Calculated properties

Task: estimate the HSE06 result for the (010) surface of Sr4BiBr5 in C2/m (9.2 Å film).
Answer: electron affinity χ 2.58 eV

Task: estimate the r2SCAN result for a thin (100)-oriented layer of HfGeTe (ca. 10 Å thick, outermost germanium exchanged for lead).
Answer: work function φ 4.28 eV

Q: What does r²SCAN+SOC give for a Rh atom occupying a Pd lattice site (Rh<sub>Pd</sub>) in C11b Ti<sub>2</sub>Pd (1/9 substitution)?
A: The DOS near E<sub>F</sub> (about ±0.4 eV) is 0.683 states/eV per atom.

Q: What does r2SCAN give for ZrTa2 in Fd-3m?
A: The lattice constant a is 7.851 Å.

Q: What does PBEsol give for a neutral Se vacancy (next to 1 Ac, 2 Bi and 3 Na) in Na2AcBiSe4 in P2/m (32-atom cell, from the pure elements)?
A: The formation energy E<sub>f</sub> is 2.53 eV.

Q: What does PBEsol give for CuNbO3 in R-3?
A: The atomic volume is 11.1 Å3/atom.
Experiment gives CuNbO3 (C2/m) a volume of 13.54 Å³/atom (diffraction).

Task: estimate the PET-OMat-S (machine-learned potential) result for monoclinic K<sub>2</sub>Li<sub>4</sub>LuScSb<sub>4</sub> in C2/m.
Answer: ΔE<sub>f</sub> -0.70 eV per atom

Q: What does r2SCAN give for the (010) surface of Rh2AsBi in P21/c (9.8 Å film)?
A: The DOS near E<sub>F</sub> (about ±0.2 eV) is 0.365 states/eV per atom.

Task: estimate the PBEsol result for tetragonal Mn<sub>2</sub>FePtNi<sub>2</sub> in P4mm.
Answer: atomic volume 12.3 Å3/atom

Task: estimate the PBEsol result for a Bi atom occupying a Te lattice site (Bi<sub>Te</sub>) in orthorhombic MgCdSTe in Pmm2 (1/8 substitution).
Answer: theoretical widest DOS gap near the Fermi level E<sub>F</sub> 0.261 eV and theoretical electronic gap between occupied and empty levels 0.000 eV

Task: estimate the PBEsol result for tetragonal CuHfP<sub>2</sub> in P4/nmm (remark: without LO-TO splitting).
Answer: highest Γ-point phonon frequency 373 1/cm

Task: estimate the r2SCAN result for the (0001) facet of hexagonal Fe<sub>3</sub>As in P6<sub>3</sub>/mmc (d<sub>slab</sub> = 6.3 Å) (remark: doubtful).
Answer: DOS near E<sub>F</sub> (about ±0.2 eV) 0.594 states/eV per atom

Task: estimate the r2SCAN result for Sr2GaNbO6 in I4/m (remark: doubtful).
Answer: orientationally averaged effective hole mass (harmonic average) 1.422 m0

Q: What does r2SCAN give for Hf3ZrTa2W2Si4 in Pm?
A: The ΔE<sub>f</sub> is -0.74 eV per atom.

Task: estimate the HSE12s result for the (101) surface of ZrNb4Mn5 in P4/mmm (9.0 Å film).
Answer: theoretical VBM–CBM gap 0.00 eV

Q: What does r2SCAN give for a neutral Pd vacancy (V<sub>Pd</sub>) in orthorhombic Ca<sub>2</sub>Pd<sub>2</sub>Cu in Immm (30-atom supercell, referenced to the pure elements)?
A: The formation energy E<sub>f</sub> is 1.91 eV.

Task: estimate the r2SCAN result for the (100) facet of orthorhombic GaAl<sub>3</sub>BAs<sub>5</sub> in Imm2 (d<sub>slab</sub> = 7.7 Å).
Answer: IP 5.21 eV

Q: What does DD-PBE0 give for orthorhombic CN in Pnnm?
A: The theoretical VBM–CBM gap is 5.59 eV.

Task: estimate the SevenNet-l3i5 (machine-learned potential) result for a neutral O vacancy (V<sub>O</sub>) (site 2 of 2) in B<sub>2</sub>O<sub>3</sub>-I (45-atom cell, B-rich growth conditions).
Answer: formation energy E<sub>f</sub> 1.55 eV

Task: estimate the BEEF-vdW result for the (110) facet of tetragonal Sr<sub>3</sub>BeN<sub>2</sub>O in P4/mmm (d<sub>slab</sub> = 5.3 Å).
Answer: IP 2.94 eV

Q: What does PET-OMAD-S (machine-learned potential) give for tetragonal K<sub>4</sub>SrCd<sub>3</sub>Bi<sub>4</sub> in I-42m?
A: The aggregate shear-wave velocity V<sub>S</sub> is 1.243 km s⁻¹ and the Debye temperature derived from elastic moduli is 125.7 K.

Q: What does HSE06 give for a Pt atom occupying a Pd lattice site (Pt<sub>Pd</sub>) (next to 4 Ag, 2 Nb and 6 Pd) in tetragonal NbPd<sub>5</sub>Ag<sub>2</sub> in I4/mmm (1/20 substitution)?
A: The DOS near E<sub>F</sub> (about ±0.4 eV) is 0.336 states/eV per atom.

Q: What does SCAN+rVV10 give for the (001) facet of monoclinic BaTiS<sub>4</sub> in C2/c (d<sub>slab</sub> = 13.9 Å) (remark: doubtful: it includes the strain energy of another functional's geometry)?
A: The specific surface energy is 0.39 J/m².

Task: estimate the HISS result for tetragonal Fe<sub>8</sub>Si in I4/mmm.
Answer: theoretical VBM–CBM gap 0.00 eV

Q: What does r²SCAN+D3(BJ)-ATM give for Ta substituting for Mg in NiAs-type MgTe in P63/mmc (1 in 36)?
A: The substitution energy E<sub>sub</sub> is 3.08 eV.

Task: estimate the r2SCAN result for CrB-type YSi.
Answer: lattice constant a 4.288 Å, b-axis length 10.56 Å and c-axis length 3.839 Å
Measurements on YSi (Cmcm) find a = 4.25, c = 3.83 Å (on the paper's own axes).

Task: estimate the PBEsol result for Ti2Nb2NiCu3 in Pmm2.
Answer: theoretical VBM–CBM gap 0.00 eV

Q: What does rMS-RPBEl give for PdAuSn8 in P2/c?
A: The theoretical VBM–CBM gap is 0.00 eV.

Task: estimate the PET-OMAD-S (machine-learned potential) result for the (100) surface of ZrNb2C2 in Immm (6.4 Å film).
Answer: specific surface energy 3.26 J/m²

Task: estimate the optB88-vdW result for Rh5Pt7 in C2/m.
Answer: DOS near E<sub>F</sub> (about ±0.4 eV) 1.611 states/eV per atom

Q: What does rVV10 give for C3N2H4I in C2/m?
A: The electron effective mass is 1.63 m0.

Q: What does r2SCAN give for a neutral Sn vacancy (V<sub>Sn</sub>) (site 2 of 2) in monoclinic Cs<sub>3</sub>RbHg<sub>2</sub>Sn<sub>2</sub> in Pm (32 atoms/cell)?
A: The theoretical widest DOS gap near the Fermi level E<sub>F</sub> is 0.258 eV and the theoretical electronic gap between occupied and empty levels is 0.258 eV.